Calculated properties

With PBE, we obtain for a (111) slab of metallic silver (d_slab = 16.8 Å) a nearest-neighbor distance averaged over all atoms of 2.920 Å, a vertical distance between the film's topmost and bottommost nuclei of 14.29 Å and a smallest interatomic separation of 2.915 Å.

With PET-OMat-S (machine-learned potential), we obtain for ordered Al0.5Ga0.5As [P4/mmm] a Debye characteristic temperature from elastic data of 309.0 K.

Calculations on a neutral Si-on-C antisite in Si2CO6 [C2] (36-atom cell, μ_i = μ_i(pure element)) with PBEsol yield an E_form of -5.12 eV.

Calculations on a (001) slab of C49 hafnium disilicide (d_slab = 5.5 Å) with r²SCAN yield a work function φ of 4.36 eV. In the lab, HfSi2 (Cmcm) shows a work function of 4.51 eV (298 K).

With PBE0, we obtain for substitutional O on the Cl site in bismuth tellurium chloride [P6_3mc] (1 out of 8) a calculated maximum gap around the Fermi energy of 1.152 eV, a calculated energy separation between the highest filled and lowest empty states of 0.920 eV, a net spin magnetisation per cell of 1 Bohr magnetons and a maximum local spin moment of 0.389 Bohr magnetons. Experimentally, BiTeCl (P63mc) has a band gap of 0.77 eV (an absorption edge that doping may raise slightly, at 5 K, by infrared transmission, on thin flakes).

With PBE, we obtain for a (001) slab of layered perovskite VSr2O4 (d_slab = 12.8 Å) a surface energy per unit area of 0.60 J m⁻².

Calculations on a neutral vacancy on the Al sublattice (site 3 of 4) in AlIr [P3m1] ((0001)-oriented, in-plane biaxial strain of -3%, supercell size 32 atoms) with r²SCAN yield a D(E) averaged from about 0.4 eV below to about 0.4 eV above E_F of 0.510 states/eV per atom.

With PBE, we obtain for a (110) slab of half-Heusler BiPtLu [F-43m] (d_slab = 11.5 Å) (remark: doubtful: it includes the strain energy of another functional's geometry) a surface energy per unit area of 0.96 J m⁻².

With PBEsol, we obtain for the (110) surface of zinc-blende CdTe [F-43m] (4.5 Å film) a calculated lowest direct band-gap energy E_dir of 2.000 eV. Measurements on bulk CdTe (zinc blende, F-43m) find a band gap of 1.5 eV.

Calculations on substitutional Au on the Pd site in Pd2LaAs2 [I4/mmm] (1 out of 10) with PBEsol yield a D(E) averaged from about 0.4 eV below to about 0.4 eV above E_F of 0.354 states/eV per atom.

Calculations on a (11-20) slab of SnPb [R-3m] (d_slab = 6.8 Å) with PBEsol yield a work function φ of 3.89 eV.

Calculations on a (010) slab of Mo2NbTi [Imm2] (d_slab = 6.7 Å) with MACE-MPA-0 (machine-learned potential) yield a surface energy per unit area of 2.42 J m⁻².